PBE+D3(BJ) predicts that a 2D sheet of VSSe (No. 156) (4-layer-thick film) (remark: doubtful) has a work function of 4.91 eV.
PBEsol predicts that Ba2ZrTaO6 (No. 225) has a formation energy of -3.19 eV per atom.
PBEsol predicts that a molybdenum atom occupying a tungsten lattice site (Mo_W) in HfWO4 (No. 65) (1 out of 4) has a lattice constant a of 6.747 Å, a lattice constant b of 6.867 Å, a lattice constant c of 3.082 Å, a mean distance from the doped site to its 6 nearest neighbours of 2.094 Å and a change in volume per atom of 0.597 %.
Measurements on YNbO4 (C2/c) find a band gap of 4.56 eV (monoclinic fergusonite, powder, 300 K, diffuse reflectance). PBE0@PBE gives fergusonite yttrium orthoniobate (No. 15) a calculated widest gap near the Fermi level of 6.345 eV and a calculated gap between filled and empty levels of 6.345 eV.
In experiments on bulk YN (Fm-3m), the smallest direct gap is 1.45 eV (powder, optical absorption edge). HSE06@PBE predicts that the (001) surface plane of rock-salt yttrium(III) nitride (7.3 Å slab) has a calculated smallest direct gap of 1.488 eV.
PBE gives ordered Hf0.5Zr0.5Ge0.5Si0.5O4 (No. 82) (remark: doubtful) a mean electron effective mass of 1.54 electron masses.
MACE-MPA-0 (machine-learned potential) predicts that the (100) surface plane of Si2CGe (No. 31) (11.7 Å slab) has a surface energy of 0.77 J/m².
PET-OMat-S (machine-learned potential) predicts that IrPd2NiGe2 (No. 115) has a shear modulus (Hill average) of 41.01 GPa, a Young's modulus (Hill average) of 113.4 GPa, an elastic constant C11 of 196.9 GPa, an elastic constant C12 of 132.3 GPa, an elastic constant C13 of 130.7 GPa and an elastic constant C33 of 295.7 GPa.